Simulation summary

PET-OMat-S (machine-learned potential) predicts that tetragonal Co$_{4}$Ir (I4/mmm) has a lowest Γ-point phonon frequency excluding acoustic modes (imaginary reported as negative) of 104.4 1/cm.
B3PW91 predicts that As substituting for Sb (site 2 of 3) in In5AlSb6 (P-4m2) (1 in 24) has a calculated widest band gap in the vicinity of the Fermi level of 0.639 eV and a calculated highest occupied to lowest unoccupied eigenvalue gap of 0.639 eV.
SevenNet-l3i5 (machine-learned potential) gives orthorhombic RuCo$_{3}$Ni (Cmcm) an isotropic shear modulus μ (Hill approximation) of 72.71 GPa, a polycrystalline Young's modulus (Hill) of 197.7 GPa, a frequency of the highest optical mode at Γ in the computed cell of 315.4 1/cm, a NiRu$_{4}$–NiCo$_{4}$ mixing energy (I4/mmm endmembers as reference) of 38.19 meV per atom, a ν$_{VRH}$ of 0.359 and a longitudinal wave velocity of the polycrystalline aggregate of 5.822 km s⁻¹.
AM05 gives cubic magnesium orthosilicate (Mg$_{2}$SiO$_{4}$) (Fd$\bar{3}$m) a mean atomic volume of 9.4 Å3/atom. Measurements on it find a volume of 9.36 Å³/atom (diffraction).